First-principles data

crystal & space group & system & expt. & functional & result \\
\hline
Ru2La2BaGe2O & P4/nmm & - & - & r2SCAN & formation energy -1.22 eV per atom \\
W3Lu2O12 & R-3c & Cu interstitial & - & the study of a defect (r2SCAN, against HSE06's band edges) & defect's formation energy in mid-gap, under the growth that favours it 0.96 eV; mid-gap cost of interstitial Cu from its element 0.96 eV \\
Mg2Y2O5 & Pnnm & - & - & r2SCAN+U & formation energy -3.45 eV per atom \\
Sn2Al6Zr6C9 & P-3m1 & - & - & r2SCAN+rVV10 & calculated band gap 0.00 eV \\
MgScGaTiO6 & P2/m & - & - & r2SCAN & magnetic moment 0.00 μB per atom \\
W3TiGaSi8N16 & P-6m2 & - & - & r2SCAN & share of the equilibrium shape on its main form of face 95 %; flatness of the equilibrium shape 41.52; elongation of the equilibrium shape 1; sphericity of the equilibrium shape 0.19 \\
Ir & P-3m1 & - & Ir (fcc, Fm-3m): bulk modulus = 383 GPa (powder, 300 K, diamond-anvil cell x-ray diffraction) & r2SCAN & bulk modulus 379 GPa \\
AlCuTeS & Cc & - & - & HSE06 & calculated band gap 2.49 eV \\